formula & space group & system & functional & remark & result & measured \\
\hline
ordered ZnSe0.5Te0.5 & P3m1, no. 156 & - & GLLB-SC & - & calculated widest gap near the Fermi level 0.986 eV; calculated gap between filled and empty levels 0.986 eV & ZnSe0.5Te0.5 (alloy, F-43m): band gap 2.3 eV \\
3R-GaSe & - & neutral Ga vacancy (VGa) (site 1 of 2), (0001) biaxial strain ε = +2%, 28-atom cell, Se-rich limit & PBEsol+D3 & doubtful: it includes the strain energy of another functional's geometry & formation energy 1.68 eV & - \\
wilkmanite (Ni3Se4) & C2/m, no. 12 & S substituting for Se (SSe) (5-fold site), 12.5% S substitution & r²SCAN & - & lattice constant a 11.97 Å; lattice constant b 3.586 Å; lattice constant c 6.113 Å; mean distance from the doped site to its 5 nearest neighbours 2.382 Å; change in volume per atom -1.935 % & - \\
1T-SnS2 & - & - & rVV10 & - & volume 23.6 Å³/atom & - \\
GaInNAs & Pmc2_1, no. 26 & - & GGA-PBEsol & - & density of states within about 0.4 eV of the Fermi level 0.181 states/eV per atom; energy of mixing from In2NAs and Ga2NAs in the Pmc21 structure 68.79 meV/atom & - \\
lautite (CuAsS) & Pnma & (001) surface, 5.5 Å film & PET-OMAD-S (machine-learned potential) & - & surface energy 0.98 J/m2 & - \\
Cu2Co3 & P-3m1, no. 164 & Ru substituting for Co (RuCo) (site 2 of 3), 5.56% Ru substitution & GGA-PBEsol & - & lattice constant a 2.482 Å; lattice constant c 20.31 Å; mean distance from the doped site to its 12 nearest neighbours 2.479 Å; change in volume per atom 0.992 % & - \\
perovskite-type Rh3ScB & - & - & GGA-PBE & - & lattice constant a 4.119 Å & a = 4.078 Å (diffraction) \\
half-Heusler PtYSb & - & Pb substituting for Sb (PbSb), 1 out of 8 & LDA & - & calculated gap between filled and empty levels 0.000 eV & - \\
InScYN3 & - & (110) thin film, thickness ~10 Å, Al replacing the outermost Y atoms & GGA-PBE & - & calculated band gap 0.52 eV & - \\
Al4Ga2InYO12 & R3, no. 146 & - & SevenNet-0 (machine-learned potential) & - & bulk modulus 191 GPa & - \\
MnNaP & P4/nmm, no. 129 & neutral O interstitial (O_i), 24-atom host supercell & GGA-PBEsol & - & largest shift of a host atom 0.071 Å & - \\
C15 CaPt2 & Fd-3m & In substituting for Pt, 1 in 16 & PET-OMAD-S (machine-learned potential) & - & substitution energy 0.36 eV & - \\
ordered In0.8Al0.2As(11-20) surface & R3m, no. 160 & d_slab = 4.2 Å & GGA-PBEsol & - & ionization potential 5.23 eV & - \\
Ta2ZrHfO8 & Pm, no. 6 & neutral O vacancy (VO) (next to 1 Hf, 1 Ta and 2 Zr), 24-atom host supercell & GGA-PBEsol & - & density of states within about 0.4 eV of the Fermi level 0.360 states/eV per atom & - \\
Hf2CO(10-10) surface & R-3m, no. 166 & d_slab = 3.8 Å & GGA-PBE & - & work function 3.39 eV & - \\
Pd3PtGe2Si2 & Pm, no. 6 & - & GGA-PBEsol & - & lattice constant a 5.620 Å; lattice constant b 3.561 Å; lattice constant c 6.110 Å; density 9.721 g/cm³; mean distance to the nearest neighbour 2.450 Å; β of the conventional cell 90.23 ° & - \\
Hf5C2N3(100) surface & R-3m, no. 166 & d_slab = 5.6 Å & GGA-PBEsol & - & density of states within about 0.2 eV of the Fermi level 0.547 states/eV per atom & - \\
MoHfCN & P3m1, no. 156 & neutral Hf vacancy (VHf), 36 atoms per supercell, pure elements as reference & GGA-PBEsol & - & formation energy 3.05 eV & - \\
MoSSe & Cm & - & MACE-MPA-0+D3(BJ) (machine-learned potential) & - & volume 18.9 Å³/atom & - \\
FePd & R-3m & - & LDA & - & magnetic moment 1.57 μB/atom & FePd (alloy, Fm-3m): saturation moment per atom 1.685 μB (magnetic induction) \\
PtCo5(001) surface & P2/m, no. 10 & d_slab = 6.1 Å & PET-OMat-S (machine-learned potential) & - & surface energy 2.30 J/m2 & - \\
ordered Sc0.5Al0.5N(11-20) surface & P3m1, no. 156 & d_slab = 10.0 Å & GGA-PBE & - & calculated smallest direct gap 2.193 eV & - \\
GaBP2(11-20) surface & P3m1, no. 156 & d_slab = 7.1 Å & WC & - & electron affinity 4.20 eV & - \\
L1₁-ordered CuPt(10-10) surface & - & d_slab = 5.5 Å & GGA-PBE & - & work function 5.07 eV & - \\
ReO3-type AlF3 & - & neutral F vacancy (VF), 32-atom host supercell & r²SCAN & - & mean outward shift of the defect site's first shell of neighbours -0.029 Å; largest shift of a host atom 0.029 Å & - \\
CrAgSTe & Cm, no. 8 & - & HSEsol & - & largest spin moment on one atom 3.168 μB & - \\
In6As3Sb2P & P31m & - & GGA-PBE & doubtful: it includes the strain energy of another functional's geometry & formation energy -0.17 eV/atom & - \\
ordered HfS0.5Se1.5 & P3m1, no. 156 & neutral Hf self-interstitial (Hf_i), 24 atoms per supercell, pure elements as reference & PET-OMat-S (machine-learned potential) & doubtful: it includes the strain energy of another functional's geometry & formation energy -0.99 eV & - \\
Cd8Zn3HgS2Se10 & P1 & - & Stillinger-Weber (force field) & - & shear modulus (Hill average) 31.38 GPa; Young's modulus (Hill average) 79.73 GPa; highest zone-centre vibration of the computed cell 362.7 cm⁻¹; energy of mixing from Cd4Hg2SSe5 and Cd4Zn2SSe5 in the Cm structure 0.698 meV/atom; Poisson's ratio (Hill average) 0.270; longitudinal speed of sound in a polycrystal 4.170 km/s & - \\
ordered In0.5Al0.5N(11-20) surface & P3m1, no. 156 & d_slab = 6.6 Å & GGA-PBEsol & - & ionization potential 5.50 eV & - \\
Al2CuAg(110) surface & P4mm, no. 99 & d_slab = 9.9 Å & r²SCAN & - & work function 4.43 eV & - \\